Calculated properties

formula; space group; case; functional; atomic volume [Å3/atom]; expt.
orthorhombic Na2MgI4; #65; -; PET-OMAD-S+D3(BJ) (machine-learned potential); 32.6; -
triclinic C14N2H6TeSe; #1; -; r2SCAN+D3(BJ); 12.1; -
body-centered cubic tungsten; -; -; PET-OMat-S (machine-learned potential); 16.2; volume 15.85 Å³/atom (298 K, diffraction)
Li2MgI4; Cmmm; -; DFT-PBEsol; 29.4; -
tetragonal Co4CuAg; #123; -; DFT-PBEsol; 11.7; -
orthorhombic WAu3; #59; +1.5% uniaxial deformation along [010]; EAM (force field); 17.6; -
cubic MgCdGe; #216; -; DFT-PBEsol; 21.7; -
monoclinic C6H8Cl2N2Ni; #13; P = 4.5 GPa; r2SCAN+rVV10; 9.2; -
L12 Fe3Pt; #221; -; DFT-PBEsol; 12.4; volume 12.97 Å³/atom (diffraction)
Mg2TiO4; P4322; -; MACE-MPA-0 (machine-learned potential); 11.1; -
monoclinic HgPbSSe; #10; P = 4.5 GPa; DFT-r2SCAN; 23.6; -
monoclinic NiPtAg4Cu10; #6; +1.5% uniaxial deformation along [001]; DFT-PBEsol; 13.1; -